First-principles data

Calculations on KNbF3 (space group Pm-3m) (at 12 GPa) with PBE yield a density of states within about 0.2 eV of the Fermi level of 1.012 states/eV per atom. When unstrained Tl2Ba2CuO6 (I4/mmm) is measured, the density is 8.06 g/cm³. When unstrained Tl2Ba2CuO6 (tetragonal Tl-2201, I4/mmm) is measured, a = 3.866, c = 23.239 Å (single crystal, 298 K, single-crystal x-ray diffraction). With PBEsol, we obtain for Tl-2201 (space group I4/mmm) (-1% [001] uniaxial strain) a lattice constant a of 3.845 Å, a lattice constant c of 23.23 Å, a density of 8.150 g/cm³, a mean distance to the nearest neighbour of 2.115 Å, a shortest distance from Cu to its first shell of neighbours of 1.922 Å and a longest distance from Cu to its first shell of neighbours of 1.922 Å. With r2SCAN, we obtain for Ba1 Mn2 O6 Sr1 (space group P-6m2) (alternating spin-up and spin-down (0001) planes) a volume of 13.1 Å³/atom. Calculations on Hf1 Li8 O6 (space group R-3) ((0001) in-plane biaxial strain of +2%, no out-of-plane cell relaxation) with PBE yield a mean electron effective mass of 0.63 m_e. When Al3 Ga1 O6 (alloy, R-3c) is measured, the band gap is 7.88 eV (film, XPS energy-loss onset). Calculations on Al3 Ga1 O6 (space group R3) with PBE0@PBE yield a computed band gap of 7.07 eV. With PBE, we obtain for Cr1 Mo2 N4 Nb1 (space group P2/m) ((100) in-plane biaxial strain of +3%, no out-of-plane cell relaxation) (remark: doubtful) a density of states within about 0.2 eV of the Fermi level of 0.586 states/eV per atom, an energy relative to the unstrained cell of 46.31 meV/atom and a mean in-plane stress, positive in tension of 22.59 GPa. Calculations on As1 Br1 Ca1 Cd1 (space group Pmm2) with revTPSS (remark: doubtful) yield a hole mass (harmonic mean over directions) of 1.711 m_e. With PET-OMat-S+D3(BJ) (machine-learned potential), we obtain for Ba3SrO4 (space group Pm-3m) (+1.5% shear strain between [110] and [001]) an energy relative to the unstrained cell of 0.556 meV/atom and a shear stress of 0.559 GPa. Calculations on AgLaF4 (space group P-6m2) with PBE yield a computed smallest direct gap of 2.605 eV. With PBEsol, we obtain for Sn1 Zr3 (space group Fm-3m) (+3% [111] uniaxial strain) a lowest optical phonon at the zone centre (negative if imaginary) of 110.8 cm⁻¹. In the lab, unstrained WS2 (P63/mmc) shows a band gap of 1.35 eV (indirect, bulk). Calculations on tungsten disulfide (space group P63/mmc) (biaxial ε_∥ = +1.5%, (0001) plane) with GW (G0W0@PBE) yield a computed band gap of 1.35 eV. With PET-OMat-S (machine-learned potential), we obtain for MnCo6Ni5 (space group P3m1) a formation energy of 0.00 eV/atom. As measured, unstrained Cu3PSe4 (Pmn21) has a band gap of 1.35 eV (optical band gap). Calculations on Cu3PSe4 (space group Pmn21) (+1% biaxial strain in the (100) plane, other dimensions held) with HSEsol yield a computed smallest direct gap of 1.009 eV. With PBE, we obtain for Lu2 Nb1 O8 Ta1 (space group P2) (biaxial ε_∥ = -2.4%, (010) plane) a computed band gap of 3.76 eV. With PBEsol, we obtain for vacancy-ordered double perovskite Rb2ZrCl6 (space group Fm-3m) a shear modulus (Hill average) of 6.80 GPa, a Young's modulus (Hill average) of 17.35 GPa, an elastic constant C11 of 19.74 GPa, an elastic constant C12 of 9.48 GPa and an elastic constant C44 of 8.20 GPa. Calculations on Pb2BiNbO6 (space group Pmm2) (at 2 GPa) with rev-vdW-DF2 yield a volume of 16.4 Å³/atom.